Calculated properties

Y2Co4Si3P in No. 99 was studied in HSE06, where its calculated bandgap equals 0.00 eV.
Within r2SCAN, Ca4As2ClI in R-3m (R-3m order with 40% unlike pairs) is found to have a calculated bandgap of 1.80 eV.
tribarium tungstate in No. 225 was studied in rSCAN, where its calculated bandgap equals 2.88 eV.
ZrPtS3Se in No. 6 was studied in r²SCAN+rVV10, where its calculated bandgap equals 0.87 eV.
Ba2SrO3 in C2/m (C2 order) was studied in HSE06, where its calculated bandgap equals 3.69 eV.
Within HSE06, V4Mn in I4/m is found to have a calculated bandgap of 0.00 eV.
Within HSE03, Rb2ZnGeSe4 in I-42m is found to have a calculated bandgap of 2.62 eV.
MnPd4Pt in No. 12 (under biaxial strain of +1% in the (001) plane) was studied in HSE06, where its calculated bandgap equals 0.00 eV.
Ca4SnGeTe6 in No. 12 was studied in DD-r²SCANH, where its calculated bandgap equals 1.56 eV.
Within HSE06, Ta2Si in I4/mcm (+0.8% uniaxial strain along [110]) is found to have a calculated bandgap of 0.00 eV. In the lab, unstrained Ta2Si (I4/mcm) shows a band gap of 0 eV (metallic, no gap).
ScTa5 in No. 8 (P = 1 GPa) was studied in HSE06, where its calculated bandgap equals 0.00 eV.
La2PbHfO6 in No. 146 was studied in PBEsol, where its calculated bandgap equals 3.03 eV.
AgYPo2 in R-3m was studied in r²SCANh, where its calculated bandgap equals 1.43 eV.
NaPbLaBr6 in No. 143 was studied in HSE06, where its calculated bandgap equals 4.31 eV.
Within r2SCAN, TbPtBi in No. 216 is found to have a calculated bandgap of 0.00 eV.
C10H6F6N2O2 in P-1 (at 6 GPa) was studied in revM11, where its calculated bandgap equals 8.82 eV.
Within r²SCAN+SOC, YCd2Al2 in No. 139 is found to have a calculated bandgap of 0.00 eV.
Within WC, ZnHgSSe in No. 156 (lattice fixed to that of CdHgSSe) is found to have a calculated bandgap of 0.00 eV.
Ga3AlPAs3 in No. 25 was studied in r²SCANh, where its calculated bandgap equals 1.99 eV.
Within B1WC, chalcopyrite magnesium silicon phosphide is found to have a calculated bandgap of 2.05 eV. Measurements on it find a band gap of 2.34 eV (chalcopyrite, UV-vis-NIR transmittance).
Mg2CdZn2Se5 in I-4m2 (+3.6% uniaxial strain along [100]) was studied in r²SCANh, where its calculated bandgap equals 2.54 eV.
SiC in P3m1 was studied in SCAN0, where its calculated bandgap equals 3.62 eV. As measured, SiC (4H, P63mc) has a band gap of 3.2 eV (scanning tunnelling spectroscopy).
Within r²SCAN+D3(BJ), carbon dioxide in No. 136 is found to have a calculated bandgap of 7.29 eV.
Within RS-DDH, Hf4Se5S3 in No. 6 (Pm atomic arrangement with 54% mixed pairs) is found to have a calculated bandgap of 1.07 eV.